We ran DFT-PBEsol on Al$_{2}$ScZn (space group F$\bar{4}$3m) (cell parameters taken from Mg$_{2}$ScZn) and found that its Drude plasma energy (mean over directions) is 6.529 eV and its resistivity times mean free path, ρλ (mean over directions) is 8.034 10⁻¹⁶ Ω m². When zirconium monogermanide (space group Cmcm) is calculated with DFT-PBEsol, the volume is 18.3 Å³/atom. We ran GW (G₀W₀@HSE06) on KB$_{2}$NbO$_{6}$ (space group R$\bar{3}$) and found that its calculated band gap is 5.34 eV. We ran GAM on CsK2BiF6 (space group R3) (at 6 GPa) and found that its volume is 18.7 Å³/atom. We ran DFT-r2SCAN on Cu2InGaSe2S2 (space group Fmm2) (-2.25% uniaxial strain along [010], other dimensions held) (remark: without LO-TO splitting) and found that its highest zone-center phonon is 337 cm-1. We ran DFT-r2SCAN on chalcostibite CuSbS2 (space group Pnma) (at 6 GPa) and found that its longest distance from Cu to its first shell of neighbours is 2.265 Å and its change in volume is -8.736 %. We ran r2SCAN+rVV10 on VRhCo4 (space group F-43m) (remark: doubtful) and found that its magnetic moment is 0.99 μB/atom. When W$_{2}$TaSi$_{2}$C$_{5}$ (space group P3m1) is calculated with DFT-r2SCAN, the density of states within about 0.2 eV of the Fermi level is 0.276 states/eV per atom. When CdTl$_{4}$Sb$_{4}$Se (space group R3m) is calculated with vdW-DF3-opt2 (remark: doubtful: it includes the strain energy of another functional's geometry), the formation energy is 0.08 eV/atom. We ran vdW-DF-cx on Ba$_{3}$Sr$_{3}$P$_{3}$ICl$_{2}$ (space group Cm) and found that its calculated band gap is 1.69 eV. When ordered Si$_{0.5}$Ge$_{0.5}$ (space group Fmmm) (external pressure of 1 GPa) is calculated with MS2, the volume is 22.3 Å³/atom. We ran DFT-HSE06 on Sr$_{2}$CAs$_{2}$ClBr (space group Cm) (-1.5% strain along [010], no Poisson relaxation) and found that its mean distance to the nearest neighbour is 2.438 Å, its shortest distance from C to its first shell of neighbours is 1.747 Å and its longest distance from C to its first shell of neighbours is 1.748 Å. We ran EAM (force field) on MgPd5 (space group Cmmm) (at 4.5 GPa) (remark: without LO-TO splitting) and found that its highest zone-center phonon is 367 cm-1. When BaAu$_{2}$Si$_{2}$ (space group I4/mmm) is calculated with vdW-DF2, the volume is 24.3 Å³/atom. When rubidium hydrosulfide (space group Cmcm) (cell parameters taken from KHS) is calculated with DFT-HSE06, the calculated band gap is 4.45 eV. When Li₂ZnGeS₄ (space group I-42m) is calculated with PET-MAD-S 1.6 (machine-learned potential), the volume is 19.7 Å³/atom. As measured, Li2ZnGeS4 (Pc) has a volume of 19.84 Å³/atom (296 K, diffraction). We ran DFT-r2SCAN on K$_{2}$Ba$_{2}$BiSb (space group P$\bar{4}$m2) ((1+1) SL) (remark: doubtful) and found that its hole mass (harmonic mean over directions) is 1.212 m_e. When ScGa4AlN6 (space group P3m1) is calculated with DFT-r2SCAN (remark: without LO-TO splitting), the highest zone-center phonon is 781 cm-1. We ran DFT (LDA) on PbAg$_{2}$SiSTe$_{3}$ (space group Cm) and found that its electron effective mass is 0.43 m_e. When RbLuS$_{2}$ (space group P6$_{3}$/mmc) (cell parameters taken from RbScS$_{2}$) is calculated with SOGGA, the calculated smallest direct gap is 2.547 eV. We ran DFT-r2SCAN on Mg$_{2}$AsN$_{3}$ (space group Cmc2$_{1}$) and found that its volume is 12.0 Å³/atom. When ZrCo$_{2}$P$_{2}$ (space group P$\bar{3}$m1) (+3% strain along [11$\bar{2}$0], no Poisson relaxation) is calculated with DFT-PBEsol (remark: without LO-TO splitting), the highest zone-center phonon is 399 cm-1. When LaEuPo$_{2}$ (space group P4/mmm) (strained +2.25% in shear between [001] and [100]) is calculated with DFT-HSE06, the calculated band gap is 0.00 eV. When K$_{2}$SCl$_{6}$ (space group C2/m) is calculated with DFT-r2SCAN, the lowest optical phonon at the zone centre (negative if imaginary) is 13.22 cm⁻¹.